Computed values

Q: What does r2SCAN+D4 give for hcp Tb?
A: The volume per atom is 32.4 Å3/atom.
In the lab, Tb (P63/mmc) shows a volume of 31.97 Å³/atom (diffraction).

Q: What does r2SCAN with HSE06 band edges give for the point defect Mg_Cu in Cu3VTe3S (R3m) (at the chemical potential limit most favorable to the defect) (remark: further charges may be stable)?
A: The formation energy (charge -1, Fermi level at VBM) is 2.24 eV.

Task: estimate the r2SCAN + spin-orbit coupling result for Co3Pt2 (Fdd2).
Answer: Pt orbital magnetic moment (spin quantization axis along a) 0.109 μ_B and orbital magnetic moment of platinum with spins along the b axis 0.106 μ_B

Task: estimate the r2SCAN + spin-orbit coupling result for CrRh2Pd (P4/mmm).
Answer: magnetocrystalline anisotropy constant -0.76 MJ/m³ and magneto-crystalline anisotropy energy E_MCA -0.26 meV per magnetic atom

Task: estimate the r2SCAN result for Zr3Co2RuGa3 (P-62m).
Answer: mean spins by Hirshfeld partitioning (Co) 0.96 μB

Task: estimate the r2SCAN+rVV10 and r2SCAN result for CdSe (P42/mnm).
Answer: effective mass of the hole polaron 1.5 m0

Q: What does r2SCAN + spin-orbit coupling give for K3MnIn3Br8 (R-3m)?
A: The local orbital moment on Mn for spin quantisation along the c axis is 0.012 μ_B and the Mn orbital magnetic moment (spin quantization axis along a) is 0.013 μ_B.

Q: What does r2SCAN give for BaAg2VSeS3 (P1)?
A: The one-dimensional rms displacement of Ag atoms at 298 K is 0.187 Å, the one-dimensional rms displacement of Ba atoms at 298 K is 0.127 Å, the one-dimensional rms displacement of V atoms at 298 K is 0.113 Å, the one-dimensional rms displacement of Se atoms at 298 K is 0.127 Å and the one-dimensional rms displacement of S atoms at 298 K is 0.130 Å.

Q: What does r2SCAN give for Sc2NiIrGa4 (Amm2)?
A: The magnitude of e²qQ/h at the Ir site is 182 MHz and the highest nuclear quadrupole resonance frequency of iridium is 91.6 MHz.

Task: estimate the r2SCAN result for La3Mg3IrIn2 (P-62m).
Answer: EFG tensor eigenvalue Vzz for Ir -52.2 ×10²¹ V/m², iridium electric field gradient (EFG) asymmetry parameter 0.00, magnitude of e²qQ/h at the Ir site 1029 MHz and highest nuclear quadrupole resonance frequency of iridium 515 MHz

Q: What does r2SCAN with HSE06 band edges give for the point defect Ba_i in BaGe2O5 (Cmce) (at the chemical potential limit most favorable to the defect)?
A: The defect formation enthalpy with the Fermi energy at midgap is 6.38 eV.

Task: estimate the r2SCAN result for amorphous Co–Nb (88 at.% Co and 12 at.% Nb) (remark: a learned potential made the glass; the density missed its lab check).
Answer: Young's modulus E 137.857 GPa, mean coordination by solid-angle shells 12.640 and mean bond length by solid-angle shells 2.562 Å

Task: estimate the r2SCAN result for BaAuZn11 (C2/m).
Answer: EFG tensor eigenvalue Vzz for Au -3.96 ×10²¹ V/m² and gold electric field gradient (EFG) asymmetry parameter 0.05

Task: estimate the r2SCAN + spin-orbit coupling result for MgSb4Te7 (P-3m1) (remark: The undoped crystal's own electrons and holes change the coefficient by 10 μV/K or more up to 10¹⁸ per cm³ at 300 K, up to 10¹⁹ at 600 K and up to 10²⁰ at 900 K, and the second set's often at heavier doping and lower temperature too. Those values, of which some even have their sign reversed, hang on the gap, and on giving electrons and holes the same relaxation time. r2SCAN can close a real gap. HSE06 gives these bands a gap of 0.12 eV).
Answer: undoped electrical conductivity over relaxation time along the c axis at 600 K 0.11 ×10¹⁸ per Ω m s

Task: estimate the r2SCAN+rVV10 shifted to the HSE06 gap result for C17H11NO (P-1).
Answer: Vd 7.2

Q: What does r2SCAN + spin-orbit coupling give for Ti2W2Mn (I4/mmm)?
A: The magnetocrystalline anisotropy constant is 1.09 MJ/m³.

Task: estimate the r2SCAN with HSE06 band edges result for the point defect Sn_Sb in SbP5O14 (Pnma) (at the chemical potential limit most favorable to the defect).
Answer: defect formation enthalpy with the Fermi energy at midgap 0.89 eV

Task: estimate the r2SCAN result for CmRhIr (Imma).
Answer: EFG tensor eigenvalue Vzz for Ir -21.2 ×10²¹ V/m², iridium electric field gradient (EFG) asymmetry parameter 0.17, magnitude of e²qQ/h at the Ir site 419 MHz and highest nuclear quadrupole resonance frequency of iridium 210 MHz

Q: What does r2SCAN + spin-orbit coupling give for V2CrRh (P4/mmm)?
A: The magnetocrystalline anisotropy constant is 0.036 MJ/m³ and the magneto-crystalline anisotropy energy E_MCA is 0.0041 meV per magnetic atom.

Task: estimate the r2SCAN result for amorphous Fe57B21W14Al8 (remark: a learned potential made the glass; the density missed its lab check).
Answer: Young's modulus E 166.997 GPa, mean coordination by solid-angle shells 12.053 and mean bond length by solid-angle shells 2.515 Å

Task: estimate the HSE06 result for the point defect V_Pb in Ca2Pb (Pnma).
Answer: (+/2+) defect level above the top of the valence band 0.00 eV, (+/2+) defect level below the bottom of the conduction band 0.36 eV, (0/+) defect level above the top of the valence band 0.24 eV and (0/+) defect level below the bottom of the conduction band 0.12 eV

Q: What does r2SCAN + spin-orbit coupling give for TiFe2Pd6 (Fmmm)?
A: The orbital magnetic moment of iron with spins along the b axis is 0.058 μ_B and the local orbital moment on Fe for spin quantisation along the c axis is 0.047 μ_B.

Task: estimate the r2SCAN+rVV10 result for Hg3GeTe2F6 (P-3m1).
Answer: EFG tensor eigenvalue Vzz for Hg -64.4 ×10²¹ V/m², mercury electric field gradient (EFG) asymmetry parameter 0.23, magnitude of e²qQ/h at the Hg site 602 MHz and highest nuclear quadrupole resonance frequency of mercury 304 MHz

Task: estimate the r2SCAN result for Ba6IrF (R-3).
Answer: degree of spin polarisation at the Fermi energy -27 %

Task: estimate the r2SCAN+rVV10 result for AgInSeS (Cc).
Answer: one-dimensional rms displacement of Ag atoms at 298 K 0.200 Å, one-dimensional rms displacement of In atoms at 298 K 0.131 Å, one-dimensional rms displacement of Se atoms at 298 K 0.139 Å and one-dimensional rms displacement of S atoms at 298 K 0.138 Å

Q: What does r2SCAN give for Ti4AuIn (Cmmm)?
A: The EFG tensor eigenvalue Vzz for Au is -30.3 ×10²¹ V/m², the gold electric field gradient (EFG) asymmetry parameter is 0.00, the magnitude of e²qQ/h at the Au site is 401 MHz and the highest nuclear quadrupole resonance frequency of gold is 201 MHz.

Q: What does r2SCAN give for the 193Ir Mössbauer spectrum of V2IrPt8 (C2/m)?
A: The Ir Mössbauer ΔEQ is 0.53 mm/s, the EFG tensor eigenvalue Vzz for Ir is 3.44 ×10²¹ V/m² and the iridium electric field gradient (EFG) asymmetry parameter is 0.14.

Task: estimate the r2SCAN + spin-orbit coupling result for LaFeC (C2/m).
Answer: La orbital moment for magnetization along [102] 0.000 μ_B, Fe orbital moment for magnetization along [102] 0.044 μ_B, C orbital moment for magnetization along [102] 0.001 μ_B, mL(La) with the spin axis along [−0.13 0 1] -0.004 μ_B, mL(Fe) with the spin axis along [−0.13 0 1] 0.054 μ_B and mL(C) with the spin axis along [−0.13 0 1] -0.002 μ_B

Q: What does r2SCAN + spin-orbit coupling give for Sc2CoCuSn2 (P3m1)?
A: The mL(Co) with the spin axis along [−0.37 −0.73 1] is 0.086 μ_B.

Q: What does HSE06 + spin-orbit coupling give for CuAlTe2 (Pm)?
A: The intrinsic Seebeck coefficient at 600 K is -60 μV K⁻¹.

Q: What does r2SCAN + spin-orbit coupling give for W2Fe3Ir4 (C2/m)?
A: The mL(W) with the spin axis along [1 0 0.29] is 0.008 μ_B and the orbital magnetic moment of tungsten with spins along the b axis is -0.010 μ_B.

Q: What does r2SCAN + spin-orbit coupling give for FeGe (C2/m)?
A: The magnetocrystalline anisotropy constant is 0.025 MJ/m³ and the magneto-crystalline anisotropy energy E_MCA is 0.0044 meV per magnetic atom.